cubic hafnium(IV) nitride (I-43d) was studied in r²SCAN0, where its isotropic shear modulus equals 127 GPa, its isotropic Young's modulus equals 320 GPa, its isotropic Poisson's ratio equals 0.266, its elastic constant C11 equals 426 GPa, its elastic constant C12 equals 129 GPa and its elastic constant C13 equals 129 GPa.
Experiment gives TbVO4 (I41/amd) a C11 of 240 GPa and a C12 of 55 GPa. zircon terbium vanadate was studied in LDA, where its isotropic shear modulus equals 53.1 GPa, its isotropic Young's modulus equals 143 GPa, its isotropic Poisson's ratio equals 0.346, its elastic constant C11 equals 282 GPa, its elastic constant C12 equals 57.0 GPa and its elastic constant C13 equals 95.2 GPa.
Within vdW-DF-cx, chalcopyrite ZnSiP2 (I-42d) is found to have an isotropic shear modulus of 54.3 GPa, an isotropic Young's modulus of 136 GPa, an isotropic Poisson's ratio of 0.251, an elastic constant C11 of 141 GPa, an elastic constant C12 of 63.4 GPa and an elastic constant C13 of 67.8 GPa.
Experiment gives C (Fd-3m) a shear modulus of 535.7 GPa (diamond, isotropic polycrystal average), a Young's modulus of 1200 GPa (diamond, 298 K), a Poisson's ratio of 0.07 (diamond, indenter), a C11 of 1076 GPa (diamond, 300 K) and a C12 of 125 GPa (diamond, 300 K). C (Fd-3m) was studied in HSEsol, where its isotropic shear modulus equals 569 GPa, its isotropic Young's modulus equals 1223 GPa, its isotropic Poisson's ratio equals 0.0755, its elastic constant C11 equals 1150 GPa, its elastic constant C12 equals 146 GPa and its elastic constant C13 equals 146 GPa.
Within OFR2, niobium iron antimonide half-Heusler is found to have an isotropic shear modulus of 87.5 GPa, an isotropic Young's modulus of 226 GPa, an isotropic Poisson's ratio of 0.292, an elastic constant C11 of 338 GPa, an elastic constant C12 of 102 GPa and an elastic constant C13 of 102 GPa.
Experiment gives SrO (Fm-3m) a shear modulus of 59 GPa (cubic, polycrystal, 293 K), a Young's modulus of 143 GPa (cubic, 293 K, polycrystal average from single-crystal data), a Poisson's ratio of 0.21, a C11 of 160.1 GPa (cubic, single crystal, 300 K) and a C12 of 43.5 GPa (cubic, single crystal, 300 K). Within RPBE, rock-salt strontium oxide is found to have an isotropic shear modulus of 50.8 GPa, an isotropic Young's modulus of 124 GPa, an isotropic Poisson's ratio of 0.226, an elastic constant C11 of 138 GPa, an elastic constant C12 of 44.4 GPa and an elastic constant C13 of 44.4 GPa.
Within AM05, PbAlO(BO3) (Pnma) is found to have an isotropic shear modulus of 45.7 GPa, an isotropic Young's modulus of 114 GPa, an isotropic Poisson's ratio of 0.243, an elastic constant C11 of 70.6 GPa, an elastic constant C12 of 31.7 GPa and an elastic constant C13 of 74.1 GPa.
Measurements on IrNb (P4/mmm) find a Young's modulus of 268 GPa (L1_0). Within vdW-DF-cx, CuAu-type IrNb is found to have an isotropic shear modulus of 115 GPa, an isotropic Young's modulus of 303 GPa, an isotropic Poisson's ratio of 0.320, an elastic constant C11 of 470 GPa, an elastic constant C12 of 146 GPa and an elastic constant C13 of 208 GPa.
Experimentally, ZrSiO4 (I41/amd) has a shear modulus of 108.92 GPa (zircon, single crystal, 298 K, Hill average from single-crystal elastic constants, ultrasonic pulse), a Young's modulus of 226 GPa (zircon, ceramic, sintered product), a Poisson's ratio of 0.25 (zircon, 298 K), a C11 of 424.3 GPa (zircon, single crystal, 298 K, nonmetamict), a C12 of 69.7 GPa (zircon, single crystal, 298 K, nonmetamict) and a C13 of 150.2 GPa (zircon). ZrSiO4 (I41/amd) was studied in PBEsol, where its isotropic shear modulus equals 101 GPa, its isotropic Young's modulus equals 264 GPa, its isotropic Poisson's ratio equals 0.300, its elastic constant C11 equals 403 GPa, its elastic constant C12 equals 67.2 GPa and its elastic constant C13 equals 150 GPa.
Experimentally, ReB2 (P63/mmc) has a shear modulus of 276 GPa (polycrystal, 300 K, resonant ultrasound spectroscopy), a Young's modulus of 642 GPa (polycrystal, 300 K, resonant ultrasound spectroscopy), a Poisson's ratio of 0.21 (hexagonal ReB2 type, 295 K, resonant ultrasound spectroscopy), a C11 of 674 GPa (hexagonal ReB2 type, 295 K, resonant ultrasound spectroscopy), a C12 of 192 GPa (hexagonal ReB2 type, 295 K, resonant ultrasound spectroscopy) and a C13 of 185 GPa (295 K, resonant ultrasound spectroscopy). Within r²SCAN+D3, hexagonal rhenium diboride (P63/mmc) is found to have an isotropic shear modulus of 298 GPa, an isotropic Young's modulus of 701 GPa, an isotropic Poisson's ratio of 0.177, an elastic constant C11 of 687 GPa, an elastic constant C12 of 163 GPa and an elastic constant C13 of 127 GPa.
hP12-WB2 (P63/mmc) was studied in r²SCAN+D4, where its isotropic shear modulus equals 244 GPa, its isotropic Young's modulus equals 592 GPa, its isotropic Poisson's ratio equals 0.212, its elastic constant C11 equals 636 GPa, its elastic constant C12 equals 151 GPa and its elastic constant C13 equals 199 GPa.
Within SCAN, crocoite (lead chromate) is found to have an isotropic shear modulus of 22.1 GPa, an isotropic Young's modulus of 57.9 GPa, an isotropic Poisson's ratio of 0.309, an elastic constant C11 of 115 GPa, an elastic constant C12 of 22.7 GPa and an elastic constant C13 of 31.4 GPa.